Calculated properties

Si₂GeN₄ (P2₁/m, monoclinic), neutral Si-on-Ge antisite (Si(Ge)), 42 atoms per supercell, pure elements as reference | PBEsol | E_f: -2.5 eV
RbInBr4 (P21/c), (010) surface, 7.2 Å film | PBEsol | electron affinity χ: 3.9 eV
NbSTe (R3m, rhombohedral) | PBE+D3(BJ) | volume: 22 Å³/atom
alpha-SnO, sheet, 4L | PBE+D3(BJ) | cleavage energy E_cl: 0.6 J/m^2
Sc₄InAl₂GaN₈ (P2/m, monoclinic) | PBEsol (remark: doubtful: the cell and its end members may not have kept one structure) | Sc₄InAl₃N₈–Sc₄InGa₃N₈ mixing energy (P2/m endmembers as reference): 0.133 meV per atom
iron cobalt boride Fe₃CoB₂ (Fmm2, orthorhombic), (110) face, film thickness 5.4 Å | PBE | D(E) averaged from about 0.2 eV below to about 0.2 eV above E_F: 0.795 states/eV per atom | spin polarisation near the Fermi level: -43.36 % | largest atomic spin magnetic moment: 2.595 Bohr magnetons
gallium aluminum nitride Ga₂AlN₃ (R3, rhombohedral), substitutional Si impurity at the Ga site (Si(Ga)) (site 2 of 2), 1-in-16 replacement | r2SCAN | calculated width of the largest electronic gap close to E_F: 3.054 eV | calculated highest occupied to lowest unoccupied eigenvalue gap: 0.000 eV [expt.: Ga2AlN3 (alloy, P63mc): band gap = 4.09 eV (film, photoluminescence peak)]
Ni2GeSi (Pmc21) | PBEsol | volume: 12 Å³/atom
IrCu5Al6 (Pmmm) | r2SCAN+SOC | D(E) averaged from about 0.4 eV below to about 0.4 eV above E_F: 0.219 states/eV per atom
Co-Cu compound CoCu₂ (I4/mmm, tetragonal), (001) face, film thickness 22.5 Å | WC (remark: doubtful: it includes the strain energy of another functional's geometry) | surface energy γ: 1.8 J/m^2
SiSn (Pmma, orthorhombic), substitutional Sb impurity at the Sn site (Sb(Sn)), 1-in-16 replacement | PBE | substitution energy: 0.4 eV
In₃NP₂ (P3m1, trigonal), (112̄0) face, film thickness 3.9 Å | PBEsol | IP: 5.5 eV
ruthenium telluride RuTe₂, (010) film, roughly 13 Å in thickness, outermost Te sites occupied by S | r2SCAN | electron affinity χ: 4.8 eV
Co4NiSi10 (C2/m), Ga substituting for Si (site 4 of 5), 1 in 30 | PBE | lattice parameter along the a axis: 6.571 angstrom | lattice parameter b: 3.803 angstrom | cell length c: 15.72 angstrom | ⟨d_NN⟩ (dopant site, 4-fold coordination): 2.400 angstrom | ΔV_atom/V_atom: 0.571 %
rock-salt NaCl (Fm-3m) | r2SCAN | volume: 22 Å³/atom [expt.: volume = 22.43 Å³/atom (diffraction)]
potassium sodium niobium oxide KNaNb₂O₆ (R3, rhombohedral) | PBE | volumetric mass density: 4.364 g/cm^3 | mean nearest-neighbor separation: 2.046 angstrom | lattice parameter along the a axis: 5.683 angstrom | cell length c: 14.03 angstrom | average distance d_avg from Na to the 6 nearest atoms: 2.689 angstrom | average distance d_avg from K to the 6 nearest atoms: 2.787 angstrom [expt.: K0.5Na0.5NbO3 (alloy, Amm2): density = 4.46 g/cm³ (hot-pressed, dense ceramic)]
TiSiO₄ (F4̄3m, cubic), substitutional Bi impurity at the Si site (Bi(Si)), 1-in-4 replacement | r2SCAN | net spin magnetisation per cell: 1 Bohr magnetons | largest atomic spin magnetic moment: 0.177 Bohr magnetons
sodium silver sulfide Na₃AgS₂ (Ibam, orthorhombic), neutral S-on-Ag antisite (S(Ag)), supercell of 24 atoms | PBE | net spin magnetisation per cell: 1 Bohr magnetons | largest atomic spin magnetic moment: 0.230 Bohr magnetons
ZrMoN2 (P-6m2), (11-20) surface, 4.5 Å film | PBEsol | surface energy γ: 1.9 J/m^2
WC-type NbN (P6̄m2, hexagonal), neutral N monovacancy (V(N)), Nb-rich limit, 54-atom supercell | r2SCAN | E_f: 2.1 eV
ZnSiN₂ (R3m, rhombohedral) | PBE | electron effective mass m*: 0.20 mₑ
cesium telluride Cs₂Te₃ (Cc, monoclinic), neutral Te monovacancy (V(Te)) (5-fold site), supercell of 30 atoms | PBE | mean outward relaxation of the nearest neighbours around the defect: 0.326 angstrom | max. displacement of host atoms: 0.940 angstrom
copper tin oxide CuSn₃O₄ (P4mm, tetragonal), substitutional Ga impurity at the Sn site (Ga(Sn)) (site 3 of 3), 1-in-12 replacement | rev-vdW-DF2 | D(E) averaged from about 0.4 eV below to about 0.4 eV above E_F: 0.122 states/eV per atom
InN (F-43m) | PBEsol | B_0: 135 GPa [expt.: InN (P63mc): bulk modulus = 126 GPa (powder)]